First-principles data

1. LiMg4InO6 in P4/nmm: r2SCAN+rVV10 calculated energy band gap 3.6 eV
2. trigonal Hg4Ti2Te3S in P-3m1, No. 164: DFT-r2SCAN calculated density 7.72 g/cm3, atomization energy per atom 2.66 eV/atom, electronic density of states at the Fermi level N(E_F) 0.27 per eV per atom
3. hexagonal CaTe in P63/mmc, No. 194: DFT-HSE06 calculated energy band gap 2.8 eV [observed: CaTe (Fm-3m): optical gap 4.1 eV]
4. Ni8Nb15WO48 in P1: r2SCAN+U (remark: the magnetic order is undecided) magnetic moment per atom 0.0 Bohr magnetons per atom
5. rhombohedral In2Ti2Ta2N3 in R-3m, No. 166: DFT-r2SCAN calculated density 9.91 g/cm3, energy above the lowest-energy combination of other phases 101 meV/atom, atomization energy per atom 6.05 eV/atom, electronic density of states at the Fermi level N(E_F) 0.32 per eV per atom
6. rhombohedral RbKBi(BO3)(CO3) in R-3m, No. 166: DFT-HSE06 calculated smallest valence-to-conduction band separation at the same k-point 4.76 eV
7. orthorhombic Y3O3(BO3) in Cmc21, No. 36: DFT-r2SCAN ΔH_f -3.5 eV/atom
8. Al2Si9C9O4 in P3m1: r2SCAN+rVV10 calculated density 3.33 g/cm3, energy above the lowest-energy combination of other phases 94 meV/atom, atomization energy per atom 6.51 eV/atom
9. MgAgAs-type ScAuSn: DFT-HSE06 calculated energy band gap 0.3 eV
10. tetragonal TaNi4PdTe2 in I4/mmm, No. 139: DFT-r2SCAN V/N 18 Å³/atom
11. rhombohedral AgZn7Al7GeP8S8 in R3m, No. 160: r2SCANh ΔH_f -0.8 eV/atom
12. LiSc12(NH)(NH2)5F30 in P1: derived from HSE06, and from the study of self-trapping (r2SCAN, with the carrier's self-interaction removed), with any spin-orbit correction calculated conduction band minimum relative to the small hole polaron level, with any spin-orbit correction to E_g 1.80 eV
13. Sc2Zr10Ga4C7Br in R-3m: DFT-r2SCAN V/N 16 Å³/atom
14. monoclinic Be11RhSe12 in C2, No. 5: r2SCANh magnetic moment per atom 0.0 Bohr magnetons per atom
15. orthorhombic LuMgAlO4 in Pnma, No. 62: DFT-HSE06 calculated energy band gap 5.5 eV
16. orthorhombic CdZnSeS in Pca21, No. 29: DFT-HSE06 calculated energy band gap 2.2 eV [observed: Cd0.5Zn0.5S0.5Se0.5 (wurtzite, P63mc): band gap 2.45 eV (film, 300 K, optical transmission)]
17. Sn(BF4)F in P21: r2SCAN+rVV10 G-modulus 11 GPa, Young's modulus 28 GPa
18. SrTh2SiBiSb in P3m1: r2SCAN+rVV10 K_0 61 GPa
19. tetragonal LiGaGe2N4 in I-4, No. 82, Al_Ge center: r2SCAN, against HSE06's band edges acceptor transition level relative to the valence band maximum 1.13 eV, distance of the deepest charge transition level from the closer band edge 1.13 eV
20. HfTe5 in Cmcm: r2SCAN+D4 V/N 34 Å³/atom [observed: volume 32.95 Å³/atom (diffraction)]
21. triclinic Sc2ZrMoN4 (10-1) in P-1, No. 2: the study of adsorption in the RPA (on RPBE's orbitals and structures) RPA energy of CO bound to a single surface atom minus that at its lowest-energy other site -0.65 eV
22. trigonal Mo4As3S8 in P-3, No. 147: vdW-DF-cx ΔH_f -0.8 eV/atom
23. monoclinic La2SbN in C2/c, No. 15: r2SCAN+rVV10 magnetic moment per atom 0.0 Bohr magnetons per atom
24. hexagonal CsLi3Ba4As3 in P-6m2, No. 187: r2SCAN+rVV10 (remark: the magnetic order is undecided) magnetic moment per atom 0.1 Bohr magnetons per atom